When Al4AsSb3 (space group Amm2, #38) (at 2 GPa) is calculated with HSE, the computed band gap is 1.20 eV.
We ran evGW@r2SCAN on MgCdZn2Te4 (space group P-42m, #111) and found that its computed band gap is 2.63 eV.
When Au3Sn2In (space group P-6m2, #187) is calculated with HISS, the computed band gap is 0.00 eV.
When K6B2Sb2AsP (space group P1, #1) is calculated with PBEsol+D3(BJ), the computed band gap is 1.40 eV.
When zircon-type LuVO4 (at 6 GPa) is calculated with HSEsol, the computed band gap is 4.47 eV. Experimentally, LuVO4 (I41/amd) at ambient pressure has a band gap of 3.87 eV (luminescence excitation spectra).
We ran rVV10 on ZrTiSnS6 (space group P3m1, #156) (+2% uniaxial strain along [11-20]) (remark: doubtful: the cells may differ in a second way, such as a distortion that only some of them made, so their differences needn't come from the stated change) and found that its computed band gap is 0.44 eV.
When TaHfW3 (space group I4mm, #107) (on the lattice of TaNbW3) is calculated with HSE, the computed band gap is 0.00 eV.
We ran rev-vdW-DF2 on WS3 (space group P4/ncc, #130) and found that its computed band gap is 0.89 eV.
When SrRuIrO6 (space group P312, #149) is calculated with HSE (remark: doubtful), the computed band gap is 1.51 eV.
When MgZrIrAl (space group F-43m, #216) is calculated with HSE, the computed band gap is 1.46 eV.
We ran B3LYP+SOC on Nb2Os3Sn2 (space group R3m, #160) and found that its computed band gap is 0.95 eV.
We ran r²SCAN on K2SnSeTe (space group P2_1/m, #11) and found that its computed band gap is 1.08 eV.